Formula	Symmetry	Method	Result	experimental value
Sr3B6O11F2	P21	r2SCAN	Raman shift Δν̃ of the most intense peak 330 cm⁻¹; percentage share of the strongest Raman line in the spectrum's area 6; scattering efficiency per unit path length and solid angle of the strongest Raman peak 3.2 ×10⁻⁹ per cm per sr; Raman scattering efficiency integrated over the whole spectrum 50 ×10⁻⁹ per cm per sr; average electronic dielectric constant 2.64	-
Ca1 Ga4 O8 Sr1	Imm2	r2SCAN	Raman shift Δν̃ of the most intense peak 539 cm⁻¹; percentage share of the strongest Raman line in the spectrum's area 42; scattering efficiency per unit path length and solid angle of the strongest Raman peak 88 ×10⁻⁹ per cm per sr; Raman scattering efficiency integrated over the whole spectrum 210 ×10⁻⁹ per cm per sr; average electronic dielectric constant 3.27	-
Se2 Sn1	Fd-3m	r2SCAN+rVV10 and r2SCAN	Raman shift Δν̃ of the most intense peak 191 cm⁻¹; percentage share of the strongest Raman line in the spectrum's area 95; scattering efficiency per unit path length and solid angle of the strongest Raman peak 9800 ×10⁻⁹ per cm per sr; Raman scattering efficiency integrated over the whole spectrum 10000 ×10⁻⁹ per cm per sr; average electronic dielectric constant 8.39	Se2 Sn1 (P-3m1): electronic permittivity = 10.7 (in the basal plane)
Ag2 Ge1 S4 Sr1	I222	r2SCAN	Raman shift Δν̃ of the most intense peak 358 cm⁻¹; percentage share of the strongest Raman line in the spectrum's area 49; scattering efficiency per unit path length and solid angle of the strongest Raman peak 2900 ×10⁻⁹ per cm per sr; Raman scattering efficiency integrated over the whole spectrum 5900 ×10⁻⁹ per cm per sr; average electronic dielectric constant 6.08	-
Ge1 P4 Sn1 Zn2	I-4	r2SCAN	Raman shift Δν̃ of the most intense peak 316 cm⁻¹; percentage share of the strongest Raman line in the spectrum's area 48; scattering efficiency per unit path length and solid angle of the strongest Raman peak 5000 ×10⁻⁹ per cm per sr; Raman scattering efficiency integrated over the whole spectrum 10000 ×10⁻⁹ per cm per sr; average electronic dielectric constant 10.56	-
olivine-type Ca2GeS4	-	r2SCAN+rVV10 and r2SCAN	Raman shift Δν̃ of the most intense peak 372 cm⁻¹; percentage share of the strongest Raman line in the spectrum's area 33; scattering efficiency per unit path length and solid angle of the strongest Raman peak 440 ×10⁻⁹ per cm per sr; Raman scattering efficiency integrated over the whole spectrum 1300 ×10⁻⁹ per cm per sr; average electronic dielectric constant 4.33	-
Mg3 Nb6 O11	P-3m1	r2SCAN	Raman shift Δν̃ of the most intense peak 382 cm⁻¹; percentage share of the strongest Raman line in the spectrum's area 65; scattering efficiency per unit path length and solid angle of the strongest Raman peak 8000 ×10⁻⁹ per cm per sr; Raman scattering efficiency integrated over the whole spectrum 12000 ×10⁻⁹ per cm per sr; average electronic dielectric constant 6.80	-
As1 Bi1 Ca3	Pmmn	r2SCAN+rVV10 and r2SCAN	Raman shift Δν̃ of the most intense peak 240 cm⁻¹; percentage share of the strongest Raman line in the spectrum's area 35; scattering efficiency per unit path length and solid angle of the strongest Raman peak 2400 ×10⁻⁹ per cm per sr; Raman scattering efficiency integrated over the whole spectrum 6800 ×10⁻⁹ per cm per sr; average electronic dielectric constant 9.16	-
magnesite (MgCO3)	R-3c	r2SCAN	Raman shift Δν̃ of the most intense peak 1104 cm⁻¹; percentage share of the strongest Raman line in the spectrum's area 62; scattering efficiency per unit path length and solid angle of the strongest Raman peak 41 ×10⁻⁹ per cm per sr; Raman scattering efficiency integrated over the whole spectrum 66 ×10⁻⁹ per cm per sr; average electronic dielectric constant 2.66	-
Heusler Cu2ZrIn	-	r2SCAN	Raman shift Δν̃ of the most intense peak 132 cm⁻¹	-
MgCu2	Fd-3m	r2SCAN	Raman shift Δν̃ of the most intense peak 247 cm⁻¹	-
zinc-blende GaN	F-43m	r2SCAN	Raman shift Δν̃ of the most intense peak 546 cm⁻¹; percentage share of the strongest Raman line in the spectrum's area 100; scattering efficiency per unit path length and solid angle of the strongest Raman peak 86 ×10⁻⁹ per cm per sr; Raman scattering efficiency integrated over the whole spectrum 86 ×10⁻⁹ per cm per sr; average electronic dielectric constant 5.50	electronic permittivity = 5.35 (zinc blende, single crystal, 300 K)